First-principles data

* Sb2 Sc1 Y1 in R-3m: rSCAN (remark: doubtful: it includes the strain energy of another functional's geometry) formation enthalpy -1.25 eV per atom
* Ga2 Mg1 in P-62m: DFT-HSE06 density of states N(E) averaged over approximately EF ± 0.2 eV 0.383 states/eV per atom
* H1 Mo2 in I4_1/amd: DFT-HSE06 theoretical band gap 0.00 eV
* Ag2 Ca1 Ni2 Si4 Sr1 in C222: AM05 density of states N(E) averaged over approximately EF ± 0.4 eV 0.530 states/eV per atom, excess enthalpy over a mechanical mixture of I-4m2 CaNiAgSi2 and I-4m2 SrNiAgSi2 3.859 meV per atom
* Al1 Cu1 in Cmcm, constrained to the SnCu lattice: DFT-PBEsol density of states N(E) averaged over approximately EF ± 0.2 eV 0.439 states/eV per atom, mean Fermi speed 9.779 10⁵ m/s, polarization-averaged intraband plasma energy 8.874 eV, bulk resistivity × MFP, directional mean 7.025 10⁻¹⁶ Ω m²
* lead(IV) oxide in I4/m, -4.5% axial strain in the [110] direction: DFT-PBEsol lowest q = 0 optical phonon frequency ν_opt (minus sign if imaginary) 45.18 cm-1
* Co1 In1 Pt2 in P4/mmm, constrained to the Pt2AuIn lattice: DFT-r2SCAN average nearest-neighbor distance 2.850 Å, average of the 12 shortest interatomic distances from the Co site 2.873 Å
* Ag2 Ba2 H2 Se1 Te1 in P4mm, constrained to the Ba2Ag2SeTeF2 lattice: HISS+SOC theoretical band gap 2.40 eV
* Au2InGaTe4 in P1: r²SCAN+D3(BJ) cell volume per atom 30.6 A^3/atom
* C2 Si1 Ti1 in R3m, under biaxial strain of +2% in the (0001) plane: DFT-PBEsol cell volume per atom 11.9 A^3/atom
* wurtzite-kesterite copper zinc silicon sulfide, under biaxial strain of +0.75% in the (001) plane: r²SCAN+D4 cell volume per atom 17.9 A^3/atom [measured: unstrained Cu2ZnSiS4 (Pmn21): volume 18.26 Å³/atom (296 K, diffraction)]
* VCo in Cmmm: DFT-r2SCAN density of states N(E) averaged over approximately EF ± 0.4 eV 1.123 states/eV per atom, Γ-point frequency of the computational cell's topmost phonon branch 299.9 cm-1
* Al4 Ni1 Pd1 Ru4 in Amm2, -1.5% axial strain in the [001] direction: WC density of states N(E) averaged over approximately EF ± 0.2 eV 1.074 states/eV per atom
* Cd1 S2 Zn1 in P4/mmm: SevenNet-0 (machine-learned potential) (remark: doubtful: the cell and its end members may not have kept one structure) excess enthalpy over a mechanical mixture of Fm-3m CdS and Fm-3m ZnS 40.55 meV per atom
* N1 Nd3 Pb1 in Pm-3m: PBEsol+U+SOC density of states N(E) averaged over approximately EF ± 0.2 eV 0.616 states/eV per atom, maximum atom-resolved spin moment 2.894 μ_B, magnitude of the largest atomic orbital magnetic moment 2.035 μ_B
* Ti2ZnN MAX phase: MS0 theoretical band gap 0.00 eV
* In2Te5 in I4/m, -1.5% biaxial strain in the (001) plane: PET-OMAD-S (machine-learned potential) cell volume per atom 32.4 A^3/atom [measured: unstrained In2Te5 (C2/c): volume 35.19 Å³/atom (diffraction)]
* silver aluminium sulfide in C2/c: DFT-HSE06 (remark: doubtful: it relaxed to a cell whose proportions differ from the given one's by over 8%) lowest q = 0 optical phonon frequency ν_opt (minus sign if imaginary) -25.33 cm-1
* Al6 Hf4 Nb1 W1 in C2/m: PET-OMat-S (machine-learned potential) Voigt–Reuss–Hill shear modulus 43.51 GPa, Hill-averaged Young's modulus 116.6 GPa, isotropic Poisson ratio (VRH) 0.340, polycrystalline longitudinal sound velocity 4.494 km/s, isotropic aggregate VS 2.211 km/s, Debye temperature from elastic wave velocities 282.5 K
* N1 Ru1 Ta1 in P4/nmm: DFT (LDA) density of states N(E) averaged over approximately EF ± 0.4 eV 0.657 states/eV per atom
* Au1 Cd2 Zn3 in R-3m: MACE-MPA-0 (machine-learned potential) cell volume per atom 17.5 A^3/atom
* Pt1 Zn3 in P6_3/mmc: HSE12s B0 129 GPa
* PbGe8Si3 in P3m1, at 4 GPa: GFN1-xTB (tight binding) cell volume per atom 23.8 A^3/atom
* As2 Ba1 Hf1 in P6_3/mmc: r²SCAN+SOC formation enthalpy -1.29 eV per atom
* Cs2 Pd2 Rb1 S4 Tl1 in Cm, [001]–[010] shear strain: +2.25%: PET-OMAD-S+D3(BJ) (machine-learned potential) E(ε) − E(0) 1.444 meV per atom, shear stress τ 0.815 GPa
* Ta2VFeCo2 in C2/m: DFT-PBEsol polycrystalline longitudinal sound velocity 5.802 km/s, isotropic aggregate VS 3.129 km/s, Debye temperature from elastic wave velocities 445.0 K
* Ir1 Mo1 Sr1 in P4/nmm: DFT-HSE06 elastic stiffness constant C33 63.31 GPa, elastic stiffness constant C44 29.00 GPa, isotropic Poisson ratio (VRH) 0.318, polycrystalline longitudinal sound velocity 3.672 km/s, isotropic aggregate VS 1.899 km/s, Debye temperature from elastic wave velocities 219.1 K
* Ga2Al2B3P7 in I-4m2: DFT-PBEsol harmonic mean of the directional hole effective masses 0.284 m_0, Voigt–Reuss–Hill shear modulus 70.57 GPa, Hill-averaged Young's modulus 174.7 GPa, elastic stiffness constant C11 213.4 GPa, elastic stiffness constant C12 35.72 GPa
* Au2 Cu1 In2 Sn1 in P-4m2: DFT-PBEsol (remark: without LO-TO splitting) highest optical phonon frequency at Γ 162 cm-1
* Ag1 Fe2 Ni3 in P4/mmm: DFT-PBEsol (remark: without LO-TO splitting) highest optical phonon frequency at Γ 291 cm-1
* BaOCl in C2/m: PBEsol+D3 B0 37 GPa
* Ba2Au3Pb in Pmm2, on the lattice of Ba2Au3Ge: DFT-HSE06 density of states N(E) averaged over approximately EF ± 0.2 eV 0.406 states/eV per atom